First-principles data

| formula | symmetry | theory | calculated bandgap energy [eV] | measured |
|---|---|---|---|---|
| La2CoMnO6 | P21/c | r2SCAN+U | 1.58 | - |
| CuMg2AlSe4 | Pmn21, no. 31 | hybrid DFT (HSE06) | 2.83 | - |
| Cs2Ti2O5 | Fdd2, no. 43 | r2SCAN+U | 4.30 | - |
| NaScI4 | Cmcm | hybrid DFT (HSE06) | 3.87 | - |
| Ca2In2S5 | P-3m1, no. 164 | hybrid DFT (HSE06) | 1.67 | - |
| FeBr2Cl | C2/c, no. 15 | r2SCAN+U+rVV10 | 1.20 | - |
| Li8Al4Te | R-3m, no. 166 | DFT (PBE) | 0.00 | - |
| NaCuNb2S4 | R3m, no. 160 | DFT (r2SCAN) | 0.34 | - |
| YCdSn | P63/mmc, no. 194 | DFT (r2SCAN) | 0.00 | - |
| HgAl2CrF8 | Cmmm, no. 65 | hybrid DFT (HSE06) | 3.39 | - |
| La6CNI3 | C2, no. 5 | r2SCAN+rVV10 | 0.00 | - |
| Cs2KAgCl6 | Fm-3m, no. 225 | DFT (r2SCAN) | 0.71 | - |
| KAlSi | P63/mmc | LAK | 0.76 | - |
| Rb2TlInH4 | Pmmn, no. 59 | hybrid DFT (HSE06) | 1.02 | - |
| LiCl·6H2O | I-4, no. 82 | r2SCAN+D3 | 4.41 | - |
| ordered BaZr0.75Ti0.25O3 | P4/mmm, no. 123 | hybrid DFT (HSE06) | 3.37 | - |
| FeCrO3(PO4) | P1, no. 1 | r2SCAN+U | 2.08 | - |
| ordered CaMg1.5Cd0.5N2 | P3m1, no. 156 | hybrid DFT (HSE06) | 1.82 | - |
| LaMnO3 | Imma, no. 74 | DFT (r2SCAN) | 0.00 | LaMnO3 (orthorhombic perovskite, Pnma): band gap 1.3 eV |
| CaLu2O4 | Cmcm | hybrid DFT (HSE06) | 4.76 | - |
| MgZr5Cu2 | P4/mmm, no. 123 | DFT (r2SCAN) | 0.00 | - |
| Cu2PdCl4 | C2/m, no. 12 | HSEsol | 1.54 | - |
| CrNbO4 | Pnc2, no. 30 | DFT (PBE) | 0.96 | CrNbO4 (alloy, P42/mnm): band gap 2.39 eV (UV-vis diffuse reflectance) |
| TlCr4VS8 | Cm, no. 8 | DFT (r2SCAN) | 0.54 | - |